First-principles data

Within DFT (r2SCAN), 3R-CuGaO2 is found to have an incompressibility of 175 GPa. When it is measured, the bulk modulus is 202 GPa (delafossite, powder).
Within DFT (r2SCAN), Er2SiO4Se [Pbcm] is found to have a mass per unit volume of 7.70 g/cm3 and a formation energy with respect to competing phases of 3 meV atom⁻¹. Experiment gives Er2SiO4Se (Pbcm) a density of 7.562 g/cm³ (X-ray density).
Hf2Ta2CN3 [R-3m] was studied in DFT (r2SCAN), where its total magnetic moment per atom equals 0.00 μB per atom.
Within Boltzmann equation in PET-OMat, on a structure that the potential relaxed and DFT didn't, alpha-Li2O (temperature: 300, grain: 20) is found to have a coherence (tunnelling) conductivity normalised to total κ_L at room temperature (BTE, MLIP force constants) of 3.77 %, a relative weight of the four-phonon channel in the scattering of phonons that carry heat, from MLIP-based Boltzmann transport at room temperature of 12.2 %, a phonon mean free path at 50% cumulative lattice thermal conductivity at room temperature (BTE, machine-learning potential) of 10.2 nm, a lattice thermal conductivity along the a axis at room temperature from the Boltzmann transport equation with a machine learning interatomic potential of 19.89 W/(m·K), a phononic thermal conductivity κ_ph parallel to the crystallographic b axis at room temperature from the BTE with a machine learning potential (MLP) of 19.89 W/(m·K) and a κ_L along c at room temperature (MLIP-BTE) of 19.89 W/(m·K).
Within hybrid DFT (HSE06), MoTeSe [Pbca] is found to have a volume per atom of 25.5 Å³/atom.
Within DFT (r2SCAN), Hf4Ru7As6 [Im-3m] is found to have an incompressibility of 212 GPa.
Within r2SCAN, with independent particles, Cr3O8 [Cmmm] is found to have an optical constant k of the film at 365 nm of 2.15 and a film RI at 365 nm of 1.42.
Mn4B6O13 [I-43m] (temperature: 300) was studied in r2SCAN+U, where its 4-phonon to total scattering rate ratio τ_4ph⁻¹/τ_tot⁻¹ for heat-carrying modes (phonon BTE, r2SCAN+U, 300 K) equals 4.7 %.
Within DFT (r2SCAN), TaOBr3 [P42/mnm] is found to have a static dielectric constant ε_0 of 28.3.
Within r2SCAN+rVV10, Pr2O2S [P-3m1] is found to have a formation energy from the elements of -3.37 eV per atom. When it is measured, the formation enthalpy is -1743 kJ/mol, or -3.612 eV/atom (powder, average of compiled experimental values).
Within HSE06+D3, NaTaSiO5 [C2/c] is found to have a total magnetic moment per atom of 0.00 μB per atom.
Na6MgBr8 [Fm-3m] (temperature: 300) was studied in Boltzmann equation in PET-MAD, on a structure that the potential relaxed and DFT didn't, where its mean ratio of phonon linewidth to phonon frequency at room temperature from the Boltzmann equation with MLIP force constants equals 8.12 %.
The (001) surface of Ga8Te7Se5 [P1] was studied in r2SCAN+rVV10 (remark: may be polar), where its surface energy per unit area equals 0.55 J/m^2.
Within DFT (r2SCAN), PdScTe [F-43m] (wavelength: 633, thickness: 10) is found to have a smallest eigenvalue of the plasma frequency tensor of 4.07 eV, a median-to-maximum ratio of the plasma frequencies along the three principal axes of 1, a reflectivity at 633 nm of 22 %, a plasmonic quality factor −ε_1/ε_2 at 633 nm of 0.00, a L* of 58 and an a* of -2.
rhombohedral PbZrO3 [R3m] was studied in r2SCAN+rVV10, where its incompressibility equals 136 GPa. When PbZrO3 (Pbam) is measured, the bulk modulus is 102 GPa.
Within DFT (r2SCAN), LiZnTiVN4 [Pc] is found to have a formation energy from the elements of -1.04 eV per atom.
Within r2SCANh, CsPbBi [C222_1] is found to have a total magnetic moment per atom of 0.00 μB per atom.
Within r2SCAN+rVV10, the (11-20) facet of Cd3InAsS3 [P3m1] is found to have a surface energy per unit area of 0.55 J/m^2.
Within r2SCAN+rVV10, Sb2O3Cl3 [R32] is found to have a plasma frequency ω_p along a of 2.09 eV, a b-axis plasma frequency of 2.09 eV, a plasma frequency for light polarized along c of 0.82 eV and an ω_p (maximum over directions) of 2.09 eV.
Within DFT (r2SCAN), Ni3P [Pnma] is found to have a volume per atom of 10.8 Å³/atom. In the lab, Ni3P (I-4) shows a volume of 10.98 Å³/atom (diffraction).
CuS [F-43m] was studied in DFT (r2SCAN), where its incompressibility equals 93 GPa.
The (001) facet of Hf4SnGe3Te4 [P-42m] was studied in DFT (r2SCAN), where its work function Φ equals 4.66 eV.
Mg2TaN3 [Cmc2_1] was studied in a fit to the RPA's screening (on r2SCAN's bands), where its inverse screening length equals 1.33 Å⁻¹.
Sc2IrPt [P4/mmm] was studied in DFT (r2SCAN), where its shear modulus equals 57 GPa and its modulus of elasticity equals 152 GPa.
Within rev-vdW-DF2, Ge2Si2IBr [P2/m] is found to have a mass per unit volume of 4.14 g/cm3 and a formation energy with respect to competing phases of 62 meV atom⁻¹.
K5Te [Pmmn] was studied in DFT (r2SCAN), where its calculated electronic band gap equals 0.00 eV.
Tl2AgBrCl2 [Cmmm] (gap: G0W0, wavelength: 193, period: 100, width: 30, height: 150) was studied in r2SCAN with the gap of G₀W₀@r2SCAN, with independent particles, where its film RI at 193 nm equals 2.47 and its optical constant k of the film at 193 nm equals 1.36.
Within HSE06+D3, WMo2S6 [Cmcm] is found to have a formation energy from the elements of -0.95 eV per atom.
SrLu2H4O2 [P-3m1] was studied in hybrid DFT (HSE06), where its calculated electronic band gap equals 2.67 eV.
Within DFT (r2SCAN), L21 AgAuZn2 is found to have a shear modulus of 27 GPa and a modulus of elasticity of 75 GPa.
GaAlTe5 [I-4] was studied in an independent-particle absorption spectrum (r2SCAN+rVV10, shifted to HSE06's gap) (remark: by direct transitions alone, 0.20 eV above the indirect gap), where its absorption onset (α = 1 μm⁻¹) equals 1.97 eV.
Within HSE06, of the electrons alone, at long wavelengths, TeO2 [Fdd2] is found to have a birefringence δ of 0.297 and a refractive index of 2.025. When TeO2 (P41212) is measured, the refractive index is 2.27 (at 633 nm). When TeO2 (tellurite, Pbca) is measured, the size of the birefringence is 0.35 (single crystal, at 671 nm).